1. TaWCSi (R3m): SOGGA11 E$_{f}$ -0.24 eV per atom
2. Pu$_{2}$O$_{3}$ (P-3m1), uniaxially strained by +3.6% along [11-20]: DFT (r2SCAN) magnetic moment per atom 2.00 μB/atom
3. CoFe (Cmme): PET-OMat-S (machine-learned potential) volume 11.4 Å3/atom [expt.: CoFe (Pm-3m): volume = 11.66 Å³/atom (diffraction)]
4. C$_{18}$H$_{8}$N$_{4}$O$_{2}$ (C2/m), at 1 gigapascals: HSE06+D3 calculated lowest direct bandgap 2.784 eV